Computed values

We ran DFT (r2SCAN) on Cu2YMg (space group Fm-3m, No. 225) and found that its atomic volume is 18 A^3/atom.

When Al3YO6 (space group R3, No. 146) (+2.25% uniaxial strain parallel to [0001]) is calculated with BLYP, the atomic volume is 10 A^3/atom.

We ran hybrid DFT (HSE06) on Ta2Fe (space group P-3m1) (at 2.5 GPa) and found that its atomic volume is 15 A^3/atom.

When In4As3P (space group Cm) is calculated with PET-MAD-S 1.6 (machine-learned potential), the atomic volume is 28 A^3/atom.

When GaSr2BaO (space group P4/mmm, No. 123) is calculated with SOGGA, the atomic volume is 27 A^3/atom.

When AlAgPdHf (space group F-43m, No. 216) (at 20 GPa) is calculated with DFT (LDA), the atomic volume is 15 A^3/atom.

When Nb5TiC3 (space group P31m, No. 157) is calculated with r2SCAN+SOC, the atomic volume is 14 A^3/atom.

We ran DFT (PBEsol) on scheelite-type WBaO4 (space group I4_1/a, No. 88) (at 4.5 GPa) and found that its atomic volume is 15 A^3/atom.

We ran r2SCAN+D3(BJ)-ATM on AlBiSb2S6 (space group R3m, No. 160) and found that its atomic volume is 23 A^3/atom.

We ran DFT (r2SCAN) on Be2RbF5 (space group C2, No. 5) and found that its atomic volume is 14 A^3/atom. Measurements on Be2RbF5 (P1) find a volume of 14.31 Å³/atom (diffraction).

We ran hybrid DFT (HSE06) on IrLiS2 (space group P-3m1, No. 164) and found that its atomic volume is 16 A^3/atom.

We ran PET-OMat-S (machine-learned potential) on CrVNb4C2N4 (space group Cm, No. 8) and found that its atomic volume is 10 A^3/atom.

When BeZn2CdSeTe3 (space group Pm) (at 4 GPa) is calculated with MACE-MPA-0 (machine-learned potential), the atomic volume is 26 A^3/atom.

We ran DFT (r2SCAN) on keutschite (Cu2AgAsS4) and found that its atomic volume is 19 A^3/atom.

We ran DFT (PBEsol) on GaZnSrGe2 (space group I-4m2, No. 119) and found that its atomic volume is 21 A^3/atom.

We ran DFT (LDA) on Cu2TlCsBr2Cl2 (space group C2, No. 5) and found that its atomic volume is 28 A^3/atom.